[SCAN] GaS, sheet, -0.8% uniaxial strain along a shortest lattice vector: electron affinity χ = 3.5 eV
[rev-vdW-DF2] Hf2TaSe6 (space group P-3m1): D(E) averaged from about 0.2 eV below to about 0.2 eV above EF = 0.299 states/eV per atom
[HSE06@PBE] hexagonal Li3Sb (space group P63/mmc): computed Eg (direct) = 2.530 eV; vs experimental value: Li3Sb (Fm-3m): smallest direct gap = 3.1 eV (film, optical)
[PBE+U] BaCa2Fe6O12 (space group P-6): formation energy from the elements = -2.2 eV per atom
[DFT-PBE] BaLaTi2O6 (space group Fm-3m): D(E) averaged from about 0.2 eV below to about 0.2 eV above EF = 0.246 states/eV per atom
[PBE+D3(BJ)] AgSbCl4 (space group P-1): atomic volume = 25 Å3/atom
[DFT-PBEsol] Ga2Al2N3Sb (space group Pm): formation energy from the elements = -0.3 eV per atom
[MACE-MPA-0 (machine-learned potential)] Sr2ZrPbO6 (space group Fm-3m): shear modulus (VRH average) = 65.92 GPa, polycrystalline Young's modulus (Hill) = 170.7 GPa, C11 = 259.1 GPa, C12 = 78.17 GPa, C44 = 53.24 GPa, VRH Poisson's ratio = 0.295
[DFT-PBEsol] KLiTa2O6 (space group R3), +0.75% equibiaxial strain in (0001): atomic volume = 12 Å3/atom
[DFT-PBE] KNaTa2O6 (space group P4/mmm), +1.2% equibiaxial strain in (110): εzz (z normal to the (110) plane) = -0.817 %
[PBE+D3(BJ)] PtSSe (space group C2/m), -1% strain applied along the [001] axis: longest S bond length in the first coordination shell = 2.409 Å, ⟨ε⊥⟩ = 0.442 %
[PBE+D3(BJ)+SOC] NaCuCdTe2 (space group P-4m2): computed Eg = 0.2 eV